First-principles data

Within HSE06 hybrid DFT, orthorhombic Yb2HfO4 (#55) is found to have a highest vibration at Γ, without the longitudinal shift, in HSE06 of 631 cm⁻¹, a strength of the strongest infrared line in HSE06 of 1769 km/mol per formula unit, a strength per volume of all the infrared lines in HSE06 of 54.38 km/mol per Å³, a share of the strongest infrared line in the strength of all, in HSE06 of 34 % and a frequency of the strongest infrared line in HSE06 of 264 cm⁻¹.
MgZn2P2 (P-3m1) was studied in HSE06 hybrid DFT, where its highest vibration at Γ, without the longitudinal shift, in HSE06 equals 297 cm⁻¹, its strength of the strongest infrared line in HSE06 equals 1749 km/mol per formula unit, its strength per volume of all the infrared lines in HSE06 equals 39.68 km/mol per Å³, its share of the strongest infrared line in the strength of all, in HSE06 equals 50 % and its frequency of the strongest infrared line in HSE06 equals 254 cm⁻¹.
tetragonal CaMnPH (#129) was studied in HSE06 hybrid DFT, where its highest vibration at Γ, without the longitudinal shift, in HSE06 equals 965 cm⁻¹, its scattering efficiency of the strongest Raman line above 50 cm⁻¹ in HSE06 equals 302.2 10⁻⁹ per cm and steradian, its scattering efficiency of all the Raman lines above 50 cm⁻¹, longitudinal ones aside, in HSE06 equals 782.8 10⁻⁹ per cm and steradian and its share of the strongest Raman line in the spectrum's area, in HSE06 equals 39 %.
Within HSE06+D3, hexagonal MoS2 (#194) is found to have a highest vibration at Γ, without the longitudinal shift, in HSE06 of 506 cm⁻¹, a scattering efficiency of the strongest Raman line above 50 cm⁻¹ in HSE06 of 3387.6 10⁻⁹ per cm and steradian, a share of the strongest Raman line in the spectrum's area, in HSE06 of 57 % and a scattering efficiency of all the Raman lines above 50 cm⁻¹, longitudinal ones aside, in HSE06 of 5972.6 10⁻⁹ per cm and steradian. In the lab, MoS2 (P63/mmc) shows a highest zone-centre phonon of 470 cm⁻¹ (300 K, infrared reflectivity).
orthorhombic K2AgAlAs2 (#72) was studied in HSE06 hybrid DFT, where its highest vibration at Γ, without the longitudinal shift, in HSE06 equals 346 cm⁻¹, its strength of the strongest infrared line in HSE06 equals 551 km/mol per formula unit, its strength per volume of all the infrared lines in HSE06 equals 8.36 km/mol per Å³, its share of the strongest infrared line in the strength of all, in HSE06 equals 43 % and its frequency of the strongest infrared line in HSE06 equals 262 cm⁻¹.
hexagonal KF (#194) was studied in HSE06 hybrid DFT, where its highest vibration at Γ, without the longitudinal shift, in HSE06 equals 306 cm⁻¹, its strength of the strongest infrared line in HSE06 equals 191 km/mol per formula unit, its strength per volume of all the infrared lines in HSE06 equals 7.55 km/mol per Å³, its share of the strongest infrared line in the strength of all, in HSE06 equals 65 % and its frequency of the strongest infrared line in HSE06 equals 174 cm⁻¹. Experiment gives KF (Fm-3m) a highest zone-centre phonon of 185.8 cm⁻¹.
CaLa(O2)2F (P1) was studied in HSE06 hybrid DFT, where its highest vibration at Γ, without the longitudinal shift, in HSE06 equals 1000 cm⁻¹, its scattering efficiency of the strongest Raman line above 50 cm⁻¹ in HSE06 equals 89.5 10⁻⁹ per cm and steradian, its scattering efficiency of all the Raman lines above 50 cm⁻¹, longitudinal ones aside, in HSE06 equals 279.8 10⁻⁹ per cm and steradian, its share of the strongest Raman line in the spectrum's area, in HSE06 equals 32 % and its frequency of the strongest Raman line in HSE06 equals 1000 cm⁻¹.
NiIn2O4 (P4122) was studied in HSE06 hybrid DFT, where its highest vibration at Γ, without the longitudinal shift, in HSE06 equals 673 cm⁻¹.
delafossite YCuO2 (R-3m) was studied in HSE06 hybrid DFT, where its highest vibration at Γ, without the longitudinal shift, in HSE06 equals 673 cm⁻¹, its strength of the strongest infrared line in HSE06 equals 1396 km/mol per formula unit, its strength per volume of all the infrared lines in HSE06 equals 36.10 km/mol per Å³, its share of the strongest infrared line in the strength of all, in HSE06 equals 63 % and its frequency of the strongest infrared line in HSE06 equals 325 cm⁻¹.
GeOCl2 (Pna21) was studied in HSE06+D3 (remark: relaxed again to an a axis 12% shorter than its try's), where its highest vibration at Γ, without the longitudinal shift, in HSE06 equals 913 cm⁻¹, its share of the strongest infrared line in the strength of all, in HSE06 equals 38 %, its strength of the strongest infrared line in HSE06 equals 453 km/mol per formula unit, its strength per volume of all the infrared lines in HSE06 equals 12.24 km/mol per Å³ and its frequency of the strongest infrared line in HSE06 equals 841 cm⁻¹.
Within HSE06 hybrid DFT, cubic Cs2AgAlBr6 (#225) is found to have a highest vibration at Γ, without the longitudinal shift, in HSE06 of 258 cm⁻¹, a strength of the strongest infrared line in HSE06 of 1607 km/mol per formula unit, a strength per volume of all the infrared lines in HSE06 of 6.33 km/mol per Å³, a share of the strongest infrared line in the strength of all, in HSE06 of 79 % and a frequency of the strongest infrared line in HSE06 of 258 cm⁻¹.
Bi4MgS7 (P-3m1) was studied in HSE06+D3, where its highest vibration at Γ, without the longitudinal shift, in HSE06 equals 321 cm⁻¹, its share of the strongest infrared line in the strength of all, in HSE06 equals 38 %, its strength of the strongest infrared line in HSE06 equals 3633 km/mol per formula unit, its strength per volume of all the infrared lines in HSE06 equals 33.94 km/mol per Å³ and its frequency of the strongest infrared line in HSE06 equals 134 cm⁻¹.
rhombohedral CaHf2O2N2 (#166) was studied in HSE06 hybrid DFT, where its highest vibration at Γ, without the longitudinal shift, in HSE06 equals 699 cm⁻¹, its strength of the strongest infrared line in HSE06 equals 3378 km/mol per formula unit, its strength per volume of all the infrared lines in HSE06 equals 91.42 km/mol per Å³, its share of the strongest infrared line in the strength of all, in HSE06 equals 42 % and its frequency of the strongest infrared line in HSE06 equals 631 cm⁻¹.
Within HSE06 hybrid DFT, tetragonal LiMg2Ni4AlO8 (#139) is found to have a highest vibration at Γ, without the longitudinal shift, in HSE06 of 606 cm⁻¹, a strength of the strongest infrared line in HSE06 of 2691 km/mol per formula unit, a strength per volume of all the infrared lines in HSE06 of 67.46 km/mol per Å³, a share of the strongest infrared line in the strength of all, in HSE06 of 28 % and a frequency of the strongest infrared line in HSE06 of 401 cm⁻¹.
cubic Ca6SnS8 (#225) was studied in HSE06 hybrid DFT, where its highest vibration at Γ, without the longitudinal shift, in HSE06 equals 286 cm⁻¹, its strength of the strongest infrared line in HSE06 equals 2857 km/mol per formula unit, its strength per volume of all the infrared lines in HSE06 equals 17.43 km/mol per Å³ and its share of the strongest infrared line in the strength of all, in HSE06 equals 45 %.
orthorhombic PbS (#62) was studied in HSE06+D3, where its highest vibration at Γ, without the longitudinal shift, in HSE06 equals 276 cm⁻¹, its share of the strongest infrared line in the strength of all, in HSE06 equals 42 %, its strength of the strongest infrared line in HSE06 equals 689 km/mol per formula unit and its strength per volume of all the infrared lines in HSE06 equals 33.11 km/mol per Å³. In the lab, PbS (Fm-3m) shows a highest zone-centre phonon of 65.04 cm⁻¹ (300 K, zone-centre TO phonon).
rutile NiF2 (P42/mnm) was studied in HSE06 hybrid DFT, where its highest vibration at Γ, without the longitudinal shift, in HSE06 equals 526 cm⁻¹, its strength of the strongest infrared line in HSE06 equals 306 km/mol per formula unit, its strength per volume of all the infrared lines in HSE06 equals 19.09 km/mol per Å³, its share of the strongest infrared line in the strength of all, in HSE06 equals 47 % and its frequency of the strongest infrared line in HSE06 equals 421 cm⁻¹.
Within HSE06 hybrid DFT, zinc-blende GeC is found to have a highest vibration at Γ, without the longitudinal shift, in HSE06 of 685 cm⁻¹, a scattering efficiency of the strongest Raman line above 50 cm⁻¹ in HSE06 of 311.3 10⁻⁹ per cm and steradian, a scattering efficiency of all the Raman lines above 50 cm⁻¹, longitudinal ones aside, in HSE06 of 311.3 10⁻⁹ per cm and steradian, a share of the strongest Raman line in the spectrum's area, in HSE06 of 100 % and a frequency of the strongest Raman line in HSE06 of 685 cm⁻¹.
Within HSE06 hybrid DFT, B3 ZnO is found to have a highest vibration at Γ, without the longitudinal shift, in HSE06 of 388 cm⁻¹, a strength of the strongest infrared line in HSE06 of 1000 km/mol per formula unit, a strength per volume of all the infrared lines in HSE06 of 41.89 km/mol per Å³, a share of the strongest infrared line in the strength of all, in HSE06 of 100 % and a frequency of the strongest infrared line in HSE06 of 388 cm⁻¹. As measured, ZnO (P63mc) has a highest zone-centre phonon of 552 cm⁻¹ (the silent B1 mode, at 10 K, by inelastic neutron scattering, on a single crystal).